DFT results

Compound & Symmetry & System & Method & Remark & Result & measured \\
\hline
tetragonal zircon bismuth orthovanadate & - & under biaxial strain of -0.8% in the (100) plane & HSE06+BSE & - & binding energy of the lowest direct exciton 0.483 eV; energy of the lowest bright exciton 3.340 eV; refractive index at 589 nm with excitons 2.448 & unstrained BiVO4 (phase not stated): refractive index = 2.45 (at 670 nm, mean index) \\
NiCo6Al & P4/mmm & - & DFT (r2SCAN) & - & volume 11.1 Å³/atom & - \\
Al3 Cu1 Ir1 Ni1 Y3 & P-62m, #189 & - & DFT-PBEsol & - & formation energy -0.64 eV/atom & - \\
Hf4NbMoN6 & Amm2 & - & LAK & - & density of states within about 0.4 eV of the Fermi level 0.287 states/eV per atom & - \\
Ti4Au3 & I4/mmm & - & WC & - & density of states within about 0.2 eV of the Fermi level 0.787 states/eV per atom & - \\
IrPtNi2Al4 & I4mm & - & DFT (r2SCAN) & - & lattice constant a 4.061 Å; lattice constant c 12.60 Å; density 9.793 g/cm³; mean distance to the nearest neighbour 2.535 Å & - \\
Hf1 Se4 Zn2 & I-42m, #121 & - & DFT-PBEsol & - & bulk modulus 34 GPa & - \\
Co1 F4 Sr1 & Cmcm, #63 & - & DFT (r2SCAN) & - & magnetic moment 0.50 μB/atom & - \\
Ge4 S2 Se1 Te1 & P4/mmm, #123 & - & SevenNet-0 (machine-learned potential) & - & formation energy -0.10 eV/atom & - \\
Ag1 Co1 La2 & P2_1/m, #11 & +0.75% uniaxial strain parallel to [010] & DFT-PBEsol & - & volume 24.1 Å³/atom & - \\
Co1 Fe1 Ru4 Sc6 & P4/mmm, #123 & +2% uniaxial strain parallel to [100] & DFT-PBEsol & - & volume 15.7 Å³/atom & - \\
Co1 Mn1 Pt6 & P4mm, #99 & - & DFT-PBEsol & - & density 18.64 g/cm³; mean distance to the nearest neighbour 2.705 Å; lattice constant a 3.851 Å; lattice constant c 7.713 Å; mean distance from the Mn site to its 12 nearest neighbours 2.735 Å & - \\
Al1 Au4 Ga3 Zr4 & P-43m, #215 & +1% uniaxial strain parallel to [001] & r2SCAN+SOC & - & energy relative to the unstrained cell 0.731 meV/atom; uniaxial stress, positive in tension 1.140 GPa & - \\
cadmium(II) sulfide & R3m, #160 & under 4.5 GPa & hybrid DFT (HSE06) & - & change in volume -6.346 % & - \\
Au5 Ca1 Ga2 & Immm, #71 & - & DFT-PBEsol & - & formation energy -0.38 eV/atom & - \\
Ag1 F6 Na2 Tl1 & R3, #146 & - & DFT (LDA) & doubtful: it includes the strain energy of another functional's geometry & formation energy -2.20 eV/atom & - \\
vacancy-ordered double perovskite cesium hexabromotellurate & - & -0.75% uniaxial strain parallel to [001] & hybrid DFT (HSE06) & doubtful & hole mass (harmonic mean over directions) 1.963 m_e & - \\
Co3 Fe1 & P4/mmm, #123 & - & DFT (LDA) & - & density of states within about 0.2 eV of the Fermi level 1.225 states/eV per atom; spin polarisation near the Fermi level -74.85 %; largest spin moment on one atom 2.561 μB & - \\
NiAs-type aluminium phosphide & P6_3/mmc, #194 & under biaxial strain of -1.5% in the (11-20) plane & GFN1-xTB (tight binding) & - & volume 17.3 Å³/atom & - \\
Ca3 N1 Sb2 Sc1 & Immm, #71 & - & hybrid DFT (HSE06) & - & calculated band gap 0.49 eV & - \\
Ca2 S3 Zn1 & P-3m1, #164 & - & DFT-PBEsol & - & elastic constant C13 46.34 GPa; elastic constant C33 121.4 GPa; elastic constant C44 32.08 GPa; Poisson's ratio (Hill average) 0.340; longitudinal speed of sound in a polycrystal 5.612 km/s; transverse speed of sound in a polycrystal 2.761 km/s & - \\
Au1 Cs3 Ge4 & Pmmn, #59 & -0.5% uniaxial strain parallel to [010] & DFT-PBEsol & - & electron effective mass 0.91 m_e & - \\
Cl5 S1 Tl2 V1 & I4mm, #107 & - & BLYP & - & calculated band gap 0.62 eV & - \\
La2 Sb1 Te1 & Cmme, #67 & - & DFT (r2SCAN) & - & calculated band gap 0.00 eV & - \\
B4 C2 Ce2 Co1 Ir3 & C222, #21 & - & DFT (r2SCAN) & - & volume 12.3 Å³/atom & - \\
L12 Mn3Ge & - & - & DFT-PBEsol & - & density of states within about 0.2 eV of the Fermi level 1.125 states/eV per atom; mean Fermi velocity 1.858 10⁵ m/s; spin polarisation near the Fermi level 62.01 %; largest spin moment on one atom 1.672 μB & ordered moment = 0.87 μB (powder, for Mn, saturation magnetisation per Mn) \\
Cs1 O4 Rb2 Re1 & I-42m, #121 & - & hybrid DFT (HSE06) & - & calculated band gap 2.90 eV & - \\
Co2 Fe3 Ni7 & C2, #5 & under biaxial strain of -2% in the (001) plane & DFT-PBEsol & - & longest distance from Ni to its first shell of neighbours 2.483 Å; strain normal to the (001) plane 1.088 % & - \\
Cd4 S2 Se5 Zn3 & R3m, #160 & - & DFT-PBEsol & - & density of states within about 0.4 eV of the Fermi level 0.264 states/eV per atom & - \\
LaZnGa & C2/m & - & PET-OMat-S (machine-learned potential) & without LO-TO splitting & highest zone-center phonon 190 cm-1 & - \\
Cr1 Ir6 Ti1 & P4/mmm, #123 & - & SevenNet-l3i5 (machine-learned potential) & - & volume 14.3 Å³/atom & - \\
Ag5 Mg4 Ti1 & P4/mmm, #123 & - & PET-OMat-S (machine-learned potential) & doubtful: it relaxed to a cell whose proportions differ from the given one's by over 8% & shear modulus (Hill average) 29.05 GPa; Young's modulus (Hill average) 76.42 GPa; elastic constant C11 91.18 GPa; elastic constant C12 54.99 GPa; elastic constant C13 62.02 GPa; elastic constant C33 80.97 GPa & - \\